First-principles data

Ta3AlC2 (P63/mmc), +1% uniaxial strain along [0001] / r2SCAN meta-GGA / lattice parameter along the a axis: 3.084 Å / c: 19.39 Å / mass density: 12.35 g/cm³ / average nearest-neighbour interatomic distance: 2.309 Å / minimum first-shell coordination distance d_min of Al: 2.869 Å / longest Al–neighbour distance in the first coordination sphere: 3.084 Å; vs expt.: unstrained Ta3AlC2 (P63/mmc): a = 3.09, c = 19.135 Å (293 K, diffraction), density = 12.2 g/cm³ (theoretical density from lattice parameters)
Zr3N2O3 (Cmc21), -1.5% biaxial strain in the (001) plane / DFT (PBE) / average electron effective mass: 1.14 m0
GeSi3O8 (C2/m) / PET-MAD-S 1.6 (machine-learned potential) / atomic volume: 8.2 Å³/atom
ZrGa3 (I4/mmm), on the lattice of TaGa3 / PET-MAD-S 1.6 (machine-learned potential) (remark: without LO-TO splitting) / highest-frequency Γ mode without LO–TO splitting: 290 1/cm
Cr6PGe5 (R32) / DFT (PBEsol) / atomic volume: 13.1 Å³/atom
ZrSiC2 (P3m1), biaxially strained by +2% in the (0001) plane / DFT (PBEsol) / minimum optical phonon frequency ω_min at the Γ point (imaginary modes negative): 50.90 1/cm
Sn3Si3C4Ge2 (P3m1), at 20 gigapascals / DFT (PBE) / ΔV/V: -14.40 %
Al2InGaO6 (P-3m1) / DFT (PBE) / mass density: 5.285 g/cm³ / average nearest-neighbour interatomic distance: 1.930 Å / lattice parameter along the a axis: 3.188 Å / c: 11.95 Å / ⟨d⟩ from the Al site to its 5 NNs: 1.873 Å
La2Ni2I (P-6m2) / PBEsol+SOC / computed energy band gap: 0.00 eV
HfZrN2 (P-6m2) / MS2 / computed energy band gap: 0.00 eV
LiNi3Cu3Sn (Amm2), biaxially strained by -0.8% in the (100) plane / DFT-LDA / atomic volume: 11.6 Å³/atom
BaIn2HfO6 (P4/mmm) / MACE-MPA-0 (machine-learned potential) / atomic volume: 14.2 Å³/atom
BiSbSTe2, nanosheet / DFT (PBE) (remark: doubtful) / EA: 4.16 eV
B1 CaO / PET-MAD-S 1.6 (machine-learned potential) / atomic volume: 13.8 Å³/atom; vs expt.: volume = 13.94 Å³/atom (298 K, diffraction)
ScAlO3 (R3m) / DFT (PBEsol) / average electron effective mass: 2.27 m0
SnPb3Se3Te (Pm) / rVV10 (remark: doubtful: the gap is so narrow that the bands may be crossed or inverted) / computed energy band gap: 0.10 eV
wurtzite SiGe (P63mc), +1.2% biaxial strain in the (0001) plane / MACE-MPA-0 (machine-learned potential) / minimum optical phonon frequency ω_min at the Γ point (imaginary modes negative): 91.91 1/cm
Sn2NCl (R-3m) / DFT-LDA (remark: without LO-TO splitting) / highest-frequency Γ mode without LO–TO splitting: 279 1/cm
K2HCl (P4/mbm) / DFT (PBE) / formation energy: -1.00 eV/atom
rutile (TiO2), in the unit cell of VO2 / r2SCAN meta-GGA / computed minimum direct band gap: 2.263 eV; vs expt.: unstrained TiO2 (rutile, P42/mnm): smallest direct gap = 3.2 eV
Cu2ZnSnSe4 (I-42m) / DFT (PBEsol) / mass density: 5.729 g/cm³ / average nearest-neighbour interatomic distance: 2.420 Å / lattice parameter along the a axis: 5.666 Å / c: 11.32 Å / ⟨d⟩ from the Zn site to its 4 NNs: 2.461 Å; vs expt.: density = 5.67 g/cm³ (stannite, 298 K), a = 5.681, c = 11.34 Å (stannite, 300 K)
Pb3In2O5F2 (I4/mmm) / DFT (PBEsol) / m_h* (harmonic average over directions): 0.762 m0
ZrSn4S8Se2 (P3m1), +0.5% biaxial strain in the (0001) plane / PBE+D3(BJ) / m_h* (harmonic average over directions): 0.621 m0 / strain energy E_s: 0.481 meV per atom / mean in-plane normal stress in the tension-positive convention: 0.706 GPa
2H-GaSb / MACE-MPA-0 (machine-learned potential) / bulk modulus: 50 GPa; vs expt.: GaSb (F-43m): bulk modulus = 56.35 GPa (298 K, ultrasonic wave velocities)
RbAlPBr (Cc) / r2SCAN meta-GGA (remark: doubtful) / average electron effective mass: 0.32 m0
BiVSe4 (P-6m2) / DFT-LDA / magnetic moment: 0.14 μB per atom
cubic BaTiO3 (Pm-3m), -3% uniaxial strain along [111] / r2SCAN meta-GGA / strain energy E_s: 12.61 meV per atom / uniaxial stress (+ tensile, − compressive): -10.26 GPa
VTaSi2 (Pmmm), at 20 GPa / DFT-LDA / lattice parameter along the a axis: 3.261 Å / unit-cell edge length b: 3.708 Å / c: 4.194 Å / mass density: 9.432 g/cm³ / average nearest-neighbour interatomic distance: 2.469 Å / minimum first-shell coordination distance d_min of V: 2.469 Å
HfSe2, nanosheet, strained +1.6% along both in-plane axes / SevenNet-0+D3(BJ) (machine-learned potential) / minimum optical phonon frequency ω_min at the Γ point (imaginary modes negative): 99.49 1/cm
PbFe2HfO6 (R3) / DFT (PBE) / computed minimum direct band gap: 0.930 eV
wurtzite ZnO, at 4 gigapascals / HSE06@PBE / computed energy band gap: 2.63 eV; vs expt.: ZnO (wurtzite, P63mc) at ambient pressure: band gap = 3.37 eV
SiO2 (Ima2), biaxially strained by +1.5% in the (100) plane / HSE06@PBE / computed minimum direct band gap: 7.635 eV; vs expt.: unstrained SiO2 (P42/mnm): optical gap = 8.75 eV (single crystal, 290 K, optical absorption threshold)